Calculated properties

cubic CsRbO in F-43m; DFT-r2SCAN; volume 28.4 Å³/atom
orthorhombic NaBF4, at 4.5 gigapascals; DFT-HSE06; volume 10.8 Å³/atom; vs expt.: NaBF4 (Cmcm) at ambient pressure: volume = 12.11 Å³/atom (diffraction)
tetragonal CuIn3N2S2 in P-4m2; rev-vdW-DF2; volume 18.4 Å³/atom
GaAl2P2Sb in Imm2; DFT-PBEsol; volume 23.0 Å³/atom
hexagonal Rb2CdZnBi2 in P-6m2; DFT (LDA); volume 35.0 Å³/atom
hexagonal Sc2SbBi in P6_3/mmc; BEEF-vdW; volume 27.1 Å³/atom
orthorhombic TaGa in Cmcm; DFT-PBEsol; volume 16.0 Å³/atom
AgTaF6 in R-3m; DFT-PBEsol; volume 14.1 Å³/atom; vs expt.: AgTaF6 (P42/mcm): volume = 14.98 Å³/atom (diffraction)
orthorhombic F in Fmmm, at 3 gigapascals; DFT (LDA); volume 10.4 Å³/atom
tetragonal BaSr4Mg in P4/mmm; mBEEF; volume 52.4 Å³/atom
2H-AuAlO2 in P6_3/mmc; DFT-r2SCAN; volume 11.1 Å³/atom
monoclinic InGaSbAs in Pm; SevenNet-l3i5 (machine-learned potential); volume 29.8 Å³/atom
Sn2OF2 in C2/m; vdW-DF; volume 21.1 Å³/atom; vs expt.: volume = 18.87 Å³/atom (diffraction)
MgCu4P2 in P42/mnm, -1.6% biaxial strain in the (001) plane; DFT-PBEsol; volume 13.1 Å³/atom
TaNb2N5 in Cmc21; DFT-r2SCAN; volume 12.8 Å³/atom
AgTl3P2Se2 in P-4m2; PET-OMAD-S (machine-learned potential); volume 27.8 Å³/atom
orthorhombic WSi2 in Fddd; MACE-MPA-0 (machine-learned potential); volume 13.4 Å³/atom; vs expt.: WSi2 (I4/mmm): volume = 13.48 Å³/atom (diffraction)
orthorhombic Sr2Zn3NiSi4N2 in C222; PET-OMat-S (machine-learned potential); volume 16.7 Å³/atom
cubic NaScOsH6 in F-43m; PET-MAD-S 1.6 (machine-learned potential); volume 8.7 Å³/atom
triclinic TiMo5 in P-1; HSE12s; volume 15.3 Å³/atom
monoclinic InAsS in P2_1/m; PET-OMat-S (machine-learned potential); volume 22.8 Å³/atom
Ca2AsSb2 in Immm; DFT-HSE06; volume 27.2 Å³/atom
tetragonal Li2BeZnSb2 in P-4m2; DFT-r2SCAN; volume 19.8 Å³/atom
rhombohedral Be2Hg2Zn3Te7 in R3m; DFT-HSE06; volume 28.8 Å³/atom